Q: What does HSE06@PBE give for GaBPSb (P3m1) (+0.8% (10-10) biaxial strain)?
A: The calculated smallest direct gap is 1.568 eV.

Task: estimate the GGA-PBE result for Sc2BiTiO6 (R3) (remark: doubtful: the gap is so narrow that the bands may be crossed or inverted).
Answer: calculated band gap 0.11 eV

Q: What does PBE+U give for Gd3Ru6B2Sn2 (P-62m)?
A: The net magnetic moment is 1.60 μB/atom.

Task: estimate the GW (G₀W₀@PBEsol) result for cubic TiPbO3 (Pm-3m).
Answer: calculated smallest direct gap 3.105 eV

Task: estimate the PET-MAD-S 1.6 (machine-learned potential) result for NaBr (Pm-3m).
Answer: volume 25.0 Å³/atom
In experiments on NaBr (Fm-3m), the volume is 26.64 Å³/atom (diffraction).

Q: What does GFN1-xTB (tight binding) give for GaB3N4 (Imm2) (at 3 gigapascals)?
A: The volume is 10.1 Å³/atom.

Q: What does LDA give for Cd2ZnTe3 (I-4m2) (-3% uniaxial strain along [001]) (remark: without LO-TO splitting)?
A: The highest zone-center phonon frequency is 187 cm-1.

Q: What does PET-MAD-S 1.6 (machine-learned potential) give for TiHfO4 (Pmmm) (applied [100]–[010] shear of +6.75%)?
A: The energy relative to the unstrained cell is 18.72 meV/atom and the shear stress is 7.722 GPa.

Task: estimate the GGA-PBEsol result for wurtzite CdS (P63mc) (remark: doubtful).
Answer: static dielectric constant 9.6
Experimentally, it has a static permittivity of 8.7 (wurtzite, 298 K, clamped).

Q: What does HSE06@PBE give for ZnMg2O3 (P-3m1) (+2% uniaxial deformation along [0001])?
A: The calculated band gap is 4.52 eV.

Q: What does LDA give for Ga4PAs3 (P3m1)?
A: The formation energy is -0.32 eV/atom.

Q: What does HSE06@PBE give for AlGa3InY3N8 (Pm) (+2% uniaxial deformation along [001])?
A: The calculated smallest direct gap is 2.636 eV.